Computed values

| crystal | symmetry | functional | calculated electronic band gap [eV] | experiment |
|---|---|---|---|---|
| ZrIrCuSn | F-43m | r²SCAN | 0.3 | - |
| AgNbO(SeO3)2 | Cmcm | HSE | 2.9 | band gap = 3.12 eV (powder, 295 K, diffuse reflectance) |
| Cs3Ca(AsO4)2 | C2/m | HSE | 1.5 | - |
| C30H30N4O8 | P-1 | HSE | 2.5 | - |
| Mo2O4(SO4) | P2_1 | r2SCAN+U | 0.9 | - |
| PbCuScSe2S | Cmcm | r²SCAN | 1.4 | - |
| Ac2In(SH)S4 | Cmc21 | HSE | 2.4 | - |
| CsLiPaCl6 | P-31c | r2SCAN+rVV10 | 1.4 | - |
| ordered Hg0.75Cd0.25H | Immm | HSE | 0.0 | - |
| NaBaInTe3 | P2_1/m | r2SCAN+rVV10 | 1.2 | - |
| C7H9N2NaO6 | P-1 | HSE | 2.2 | - |
| SrNi6As2 | P4/mmm | r²SCAN | 0.0 | - |
| Rb3(B12H12)I | R-3m | GW (G0W0@r2SCAN) | 7.4 | - |
| SrW2O6 | C2/m | GW (G0W0@r2SCAN) | 1.7 | - |
| Li2CdIrF8 | Cmmm | HSE | 2.1 | - |
| K2Yb2BiP | P4mm | HSE | 1.4 | - |
| SrCo4O8 | C2/m | HSE | 2.5 | - |
| C8H2I3NO4Pb | P3_1 | HSE | 3.2 | - |
| PbHCl3 | P-1 | HSE | 4.7 | - |
| Ta2FeNiSn2 | I-42d | HSE | 0.8 | - |
| CsTlVS3 | P-1 | HSE | 1.9 | - |
| BaPd2In9 | P6/mmm | r²SCAN | 0.0 | - |
| CoRuAlSi | Pmmm | HSE | 0.0 | - |
| MgAg5Ga | P4/mmm | r²SCAN | 0.0 | - |